* Hf5 N8 Ti2 [No. 71], pH: 7: a Pourbaix diagram (r2SCAN, with tabulated energies of ions and oxides) aqueous decomposition free energy ΔG_pbx at 1.23 V and pH 7 3.70 eV atom⁻¹, fraction of atoms, not counting oxygen and hydrogen, that pass into solution or the gas phase at pH 7 and a potential of 1.23 V 53 %, volume of O-bearing solid corrosion products normalized to the volume of material consumed (pH 7, 1.23 V) 1.4
* Gd2 Hf1 Na2 O12 Si3 [No. 73]: DFT-HSE06 calculated minimum vertical gap between the valence and conduction bands 5.41 eV
* Ca1 Pb2 Pd1 [No. 63]: DFT-r2SCAN shear modulus of elasticity 17 GPa, modulus of elasticity in tension 46 GPa
* lanthanum borate [No. 15]: r2SCAN+rVV10 volumetric mass density 5.25 g cm⁻³, decomposition energy ΔEd (compound minus competing phases) 36 meV per atom, cohesive energy 7.14 eV atom⁻¹; vs observed: LaBO3 (high-temperature monoclinic, P21/m): density = 5.12 g/cm³ (X-ray density)
* Al23 B8 N32 Sn1 [No. 1]: DFT-r2SCAN decomposition energy ΔEd (compound minus competing phases) 255 meV per atom
* Ag23 Ba1 F48 Ni7 Zn1 [No. 2]: r2SCAN+U K0 73 GPa
* Sc6Zr2Ta2C9 [P-1]: DFT-r2SCAN largest local moment 0.03 μB, magnetisation μ0M 0.04 T, magnitude of the spin polarisation of the Fermi-level density of states 15 %
* Cd4Ta2O9 [P21/c]: DFT-r2SCAN net magnetization 0.0 μ_B/atom